Simulation summary

LDA gives BeO (P42/mnm) a volume of 6.9 Å^3/atom. In experiments on BeO (P42/mnm), the volume is 6.97 Å³/atom (diffraction).
PBEsol predicts that cubic CoFeGaTi (F-43m) has a volume of 11.8 Å^3/atom.
r2SCAN predicts that tetragonal CdPb2SnTe4 (P4mm) (-1.6% biaxial strain parallel to (110)) has a volume of 31.7 Å^3/atom.
PBEsol gives tetragonal LaO8V2Y (I-4m2) a volume of 14.1 Å^3/atom.
HSE06 predicts that monoclinic Na2Ni2PdSe4 (C2/m) has a volume of 21.9 Å^3/atom.
PBEsol predicts that cubic BRu3V (Pm-3m) has a volume of 12.6 Å^3/atom.
r2SCAN predicts that orthorhombic S5SeZn6 (C222) has a volume of 20.1 Å^3/atom.
PBEsol predicts that monoclinic Ag2Br4Pb (C2/m) has a volume of 30.2 Å^3/atom.
revTPSS gives MgTi2Pt2 (Immm) a volume of 16.6 Å^3/atom.
MS-PBEl predicts that CaLa2AgAl3Ge2 (Amm2) has a volume of 22.8 Å^3/atom.
MACE-MPA-0 (machine-learned potential) gives trigonal Ga2GeRh2 (P-3m1) a volume of 16.1 Å^3/atom.
optB86b-vdW predicts that tetragonal BGaLi2S4 (I-4) has a volume of 17.4 Å^3/atom.
HSE06 predicts that KLiZrF6 (P312) has a volume of 16.4 Å^3/atom.
LDA gives chalcopyrite magnesium silicon nitride (I-42d) a volume of 10.4 Å^3/atom.
LDA predicts that defect chalcopyrite manganese thiogallate has a volume of 20.2 Å^3/atom. As measured, MnGa2S4 (C2/c) has a volume of 20.77 Å³/atom (diffraction).
HISS gives hexagonal Pt3W (P63/mmc) a volume of 15.0 Å^3/atom.
PBEsol predicts that La4NiPt3Si4 (C2) has a volume of 21.1 Å^3/atom.
LDA gives orthorhombic MoSi6Ta2 (C222) a volume of 13.7 Å^3/atom.
LDA gives monoclinic ordered Ga0.25In0.75As (P2/m) a volume of 21.5 Å^3/atom.
r2SCAN+D3(BJ) gives monoclinic ordered InTe0.5Se0.5 (Cm) (uniaxially strained by +3% along [010]) a volume of 30.1 Å^3/atom.
HSE06 predicts that rhombohedral ordered Mg0.25Cd0.5Zn0.25Te (R3m) has a volume of 33.3 Å^3/atom.
LDA gives monoclinic ordered ZnMnS1.5Te0.5 (Pm) a volume of 18.4 Å^3/atom.
AM05 predicts that YAsTe (P4/nmm) (at 3 GPa) has a volume of 23.4 Å^3/atom.
r2SCAN-L predicts that tetragonal HfNiY (P4/nmm) has a volume of 21.5 Å^3/atom.